Calculated properties

compound	symmetry	case	lab value	functional	V/N [Å³ per atom]
ordered Sn₀.₅Si₀.₅O₂	P6₃, #173	-2% biaxial strain in the (0001) plane	-	GGA-PBE	19.2
TiTa₂NbC₄	P2/m, #10	-0.75% biaxial strain in the (001) plane	-	PET-MAD-S 1.6 (machine-learned potential)	10.8
elemental silver	Fm3̄m, #225	-	volume 16.87 Å³/atom (diffraction)	PET-OMat-S (machine-learned potential)	17.9
ordered Ge₀.₈Sn₀.₂	C2/m, #12	-	-	GGA-PBEsol	25.1